Computed values

Compound, Symmetry, System, Method, Result, experiment
Zr3CuH4, P4/mmm, -, r2SCAN, volume 11.2 Å³ per atom, -
Fe3Co4As, Im-3m, transition: Curie, "PBE disordered spins, mean field", mean-field Curie temperature from disordered spins 1233 K, -
Ta2I7Br, Cm, -, r2SCAN, electronic permittivity by r2SCAN 6.66, -
Li5Mn3F12, P1, -, r2SCAN+U, magnetic moment 0.00 μB per atom, -
MnAl2O4 spinel, Fd-3m, -, r2SCAN, calculated least direct gap 3.20 eV, -
RbLa3O5, P6_3mc, -, HSE06, calculated least direct gap 4.66 eV, -
Cs3Sr2CaBi3, Pmmn, -, r2SCAN+rVV10, density 4.81 g/cm³; energy above competing phases 5 meV/atom; cohesive energy 2.70 eV/atom, -
Ta2SiO7, F222, -, PBE, formation energy -2.76 eV per atom, -
Zn2Sn2AsP3, P3m1, -, r2SCAN, density 4.77 g/cm³; energy above competing phases 61 meV/atom; cohesive energy 3.02 eV/atom, -
Mn5O8, C2/m, element: Mn, PBEsol+U+V (U and V by linear response), largest moment of an atom by PBEsol+U+V 4.16 μB, -
SrSiF6, F-43m, -, PBE0, formation energy -3.65 eV per atom, -
Ac2Te2Se, R-3m, -, HSE06, calculated least direct gap 2.18 eV, -
Li2ZnS2, P-4m2, -, r2SCAN+rVV10, volume 16.7 Å³ per atom, -
Cs2NaGaF6, I-4, -, r2SCAN, calculated band gap 6.33 eV, -
ZrTa2O6, P4_2/mnm, -, r2SCAN, volume 12.1 Å³ per atom, -
LuHO, P4/nmm, -, vdW-DF-cx, magnetic moment 0.00 μB per atom, -
ZnRu2O4, Fd-3m, -, r2SCAN, magnetic moment 0.29 μB per atom, -
Be5Se3S2, Cmc2_1, -, HSE06, calculated least direct gap 4.33 eV; density 3.62 g/cm³; energy above competing phases 13 meV/atom, -
KSrTiOsO6, Fddd, -, r2SCAN+U, largest atomic moment 1.16 μB; magnetisation 0.00 T; lead of parallel spins over the best other order -195 meV per magnetic atom, -
La4Ni3O9, Immm, -, r2SCAN, density 7.09 g/cm³; energy above competing phases 53 meV/atom; cohesive energy 6.14 eV/atom; states at Fermi level 0.14 per eV per atom, -
Zr2BiTe, P-6m2, -, r2SCAN, volume 25.3 Å³ per atom, -
Hf5BeTe2, I4/mcm, -, r2SCAN+rVV10, magnetic moment 0.00 μB per atom, -
Li2ZnAl2S5, Pna2_1, -, r2SCAN, formation energy -1.35 eV per atom, -
Li4WO5, P-1, -, HSE06, calculated band gap 5.09 eV, "optical gap = 4.12 eV (powder, absorption onset in UV-Vis diffuse reflectance)"